Calculated properties

Within PBEsol, orthorhombic GaIn₄B₂N₇ [Imm2, #44] is found to have a volume of 12 Å³/atom. rhombohedral Pb₄STe₃ [R3̄m, #166] was studied in r2SCAN, where its volume equals 33 Å³/atom. ScZrNO2 [Imma] was studied in MACE-MPA-0 (machine-learned potential), where its volume equals 13 Å³/atom. Within r2SCAN, rhombohedral In₂ZnGeO₆ [R3, #146] (-1.6% strain applied along the [0001] axis) is found to have a volume of 11 Å³/atom. Within MS-PBEl, cubic AlFeMnV [F4̄3m, #216] (remark: doubtful) is found to have a volume of 12 Å³/atom. orthorhombic Ta₃O₈ [Pmma, #51] (+1.5% strain applied along the [010] axis) was studied in r2SCAN, where its volume equals 14 Å³/atom. Measurements on unstrained Ta3O8 (Pmma) find a volume of 13.02 Å³/atom (diffraction). trigonal HgCd₂SSe₂ [P3̄m1, #164] was studied in PET-OMAD-S (machine-learned potential), where its volume equals 22 Å³/atom. hexagonal Ni₃Co [P6̄m2, #187] ((0001) plane strained biaxially by +1%) was studied in N12, where its volume equals 11 Å³/atom. hexagonal Hf₂CAs [P6₃/mmc, #194] was studied in PBEsol+SOC, where its volume equals 15 Å³/atom. Within HSE06, orthorhombic Zn₄Au₅Pd [Cmmm, #65] is found to have a volume of 16 Å³/atom. trigonal In₂CoAu₂Ag [P3m1, #156] was studied in MACE-MPA-0 (machine-learned potential), where its volume equals 18 Å³/atom. Within r2SCAN, trigonal Zn₃SiGe₂C₃S₃ [P31c, #159] is found to have a volume of 15 Å³/atom. C8H7NS2 [P21] was studied in HSE06+D3, where its volume equals 12 Å³/atom. Within WC, hexagonal SnKAs [P6₃mc, #186] is found to have a volume of 31 Å³/atom. In experiments on SnKAs (P63mc), the volume is 31.21 Å³/atom (diffraction). Tl2SnCl6 [Fm-3m] (+1.5% biaxial strain in the (001) plane) was studied in PET-OMat-S (machine-learned potential), where its volume equals 30 Å³/atom. In the lab, unstrained Tl2SnCl6 (Fm-3m) shows a volume of 27.53 Å³/atom (diffraction). Within r2SCAN, PbSnO3 [Fd-3m] (at 2 GPa) is found to have a volume of 15 Å³/atom. In experiments on PbSnO3 (Fd-3m) at ambient pressure, the volume is 15.39 Å³/atom (diffraction).